First-principles data

At the PBEsol level, LaPt<sub>3</sub>B in P4mm, no. 99 (remark: without LO-TO splitting) shows a top optical phonon of 574 cm⁻¹.
At the r²SCAN+D3(BJ)-ATM level, ZrAgGa in I4mm, no. 107 shows a density of states within about 0.2 eV of the Fermi level of 0.370 states/eV per atom, a mean Fermi velocity of 5.580 10⁵ m/s, a Drude plasma energy (mean over directions) of 4.366 eV, a Drude plasma energy (in the basal plane) of 4.665 eV, a Drude plasma energy (along c) of 3.695 eV and a resistivity times mean free path, ρλ (mean over directions) of 16.26 10⁻¹⁶ Ω m².
In experiments on unstrained C (R-3m), the volume is 8.74 Å³/atom (diffraction). According to rev-vdW-DF2, rhombohedral graphite (C) in R-3m (-3.6% biaxial strain in the (0001) plane) has a volume of 8.0 Å³ per atom.
At the SCAN+rVV10 level, Cs<sub>2</sub>TeI<sub>4</sub> in I4/mmm, no. 139 shows an energy of formation of -1.28 eV per atom.
At the MACE-MPA-0 (machine-learned potential) level, TaRhNi2 in I4/mmm (remark: without LO-TO splitting) shows a top optical phonon of 200 cm⁻¹.
At the PET-MAD-S 1.6 (machine-learned potential) level, Nb2W3Mo4 in P-3m1 (-0.5% biaxial strain in the (0001) plane) (remark: without LO-TO splitting) shows a top optical phonon of 222 cm⁻¹.
At the RS-DDH level, In3AlP2As2 in R3m shows a calculated band gap of 1.07 eV.
According to QSGW, Mg<sub>3</sub>ZnO<sub>4</sub> in Pm-3m, no. 221 (-4.5% uniaxial deformation along [111], cell otherwise fixed) has a calculated band gap of 6.55 eV.
According to PET-OMat-S (machine-learned potential), NbCoPd in Imm2, no. 44 (remark: doubtful) has an energy of formation of -0.17 eV per atom.
At the PBEsol level, HfTi<sub>2</sub>Au<sub>2</sub>NiAl<sub>3</sub> in Amm2, no. 38 (remark: doubtful) shows a resistivity at 300 K of 152.4 μΩ cm.
At the PET-MAD-S 1.6 (machine-learned potential) level, KAgZrF<sub>6</sub> in P312, no. 149 (5 GPa) shows a volume of 15.6 Å³ per atom.
At the RPA@r²SCAN level, NiInGe in F-43m shows an energy of formation of -0.09 eV per atom.
At the PBEsol level, LaLuH4 in P4/nmm (2 + 2 superlattice) shows a resistivity from phonons at 300 K (in the basal plane) of 15.53 μΩ cm, a resistivity from phonons at 300 K (along c) of 22.84 μΩ cm, an electron-phonon coupling constant λ of 0.248 and an electrons' mean free path at 300 K of 9.579 nm.
At the LDA level, monoclinic HgVBr4 in C2/m (remark: not the ground state; doubtful: it includes the strain energy of another functional's geometry) shows an energy of formation of -0.85 eV per atom.
At the vdW-DF-cx level, 2H-tungsten ditelluride in P6<sub>3</sub>/mmc, no. 194 (+1.6% uniaxial deformation along [0001], cell otherwise fixed) shows an energy relative to the unstrained cell of 1.382 meV/atom and a uniaxial stress, positive in tension of 1.046 GPa.
At the r2SCAN level, SrCaNBr in P63mc (on the lattice of SrCaNI) shows a lowest optical phonon at the zone centre (negative if imaginary) of 34.96 cm⁻¹, a mean electronic relative permittivity of 4.439, a long-wavelength refractive index (mean over directions) of 2.107 and a birefringence (extraordinary less ordinary index) of -0.050.